Computed values

Calculations on ScMn6Sn3Si3 (#187) (biaxially strained by +1.2% in the (0001) plane) with PET-OMat-S (machine-learned potential) yield a volume per atom of 15.5 Å3/atom. Calculations on TlNaO (#129) with LDA yield a volume per atom of 18.9 Å3/atom. Calculations on Sn2Ge3SiN8 (#12) (uniaxial strain ∥ [100]: +1.6%) with PBE yield a volume per atom of 11.3 Å3/atom. With SevenNet-0 (machine-learned potential), we obtain for TiZrO4 (#115) a volume per atom of 10.9 Å3/atom. With MACE-MPA-0 (machine-learned potential), we obtain for Pb3HfTi2O9 (P-3m1) a volume per atom of 13.3 Å3/atom. With PBE+U, we obtain for TaV2O6 (P42nm) a volume per atom of 11.1 Å3/atom. With PBEsol, we obtain for SnGeTe2 (#227) a volume per atom of 28.4 Å3/atom. With PBE+D3(BJ), we obtain for TiMoS3Se (P3m1) a volume per atom of 18.3 Å3/atom. With LDA, we obtain for LaBiAl2O6 (#123) a volume per atom of 10.4 Å3/atom. Calculations on SrIn2Ta2O9 (I4/mmm) (at 4 GPa) with r2SCAN yield a volume per atom of 12.7 Å3/atom. Calculations on GaAl5P6 (#156) with GFN1-xTB (tight binding) yield a volume per atom of 21.6 Å3/atom. With rev-vdW-DF2, we obtain for NbSi3C2Ge2 (#156) a volume per atom of 15.0 Å3/atom. With PBEsol, we obtain for hexagonal close-packed lutecium a volume per atom of 27.6 Å3/atom. In the lab, it shows a volume of 29.69 Å³/atom (diffraction). With PET-MAD-S 1.6 (machine-learned potential), we obtain for CoNiB2 (Amm2) (+1.5% biaxial strain in the (001) plane) a volume per atom of 7.9 Å3/atom. With MACE-MPA-0 (machine-learned potential), we obtain for Si2GeSn (Cm) (-0.5% uniaxial strain along [100]) a volume per atom of 24.2 Å3/atom. With PET-MAD-S 1.6 (machine-learned potential), we obtain for TaNbN2 (#174) a volume per atom of 11.5 Å3/atom.